First-principles data

## L12 MnPt3 (Pm-3m), pressure: 12 GPa
DFT (r2SCAN) results
N(E) within ~0.2 eV of E_F: 0.662 states/eV per atom
average Fermi velocity: 5.004 10⁵ m/s
spin polarization near the Fermi level: 23.68 %
largest single-site spin moment (m_max): 3.985 μ_B
measured: MnPt3 (Pm-3m) at ambient pressure: ordered moment 3.6 μB (for Mn)

## ordered Zr0.5Ti0.5O2 (P-4m2), pressure: 5 GPa
r2SCAN0 results
calculated E_gap: 5.0 eV
measured: Zr0.5Ti0.5O2 (alloy, Pbcn) at ambient pressure: band gap 3.65 eV (diffuse reflectance at room temperature)

## AgNa4Cl5 (Immm), (001) biaxial strain, ε = -1.5%
DFT (PBEsol) results
longest Cl bond length in the first coordination shell: 2.806 Å
ε_zz (z normal to the (001) plane): 1.393 %

## YScPb (I4/mmm)
DFT (PBE) results
crystallographic density D_x: 6.861 g/cm³
average nearest-neighbor distance: 3.145 Å
a: 4.494 Å
cell parameter along the c axis: 16.35 Å
Pb-site bond length averaged over the 9 nearest neighbours: 3.183 Å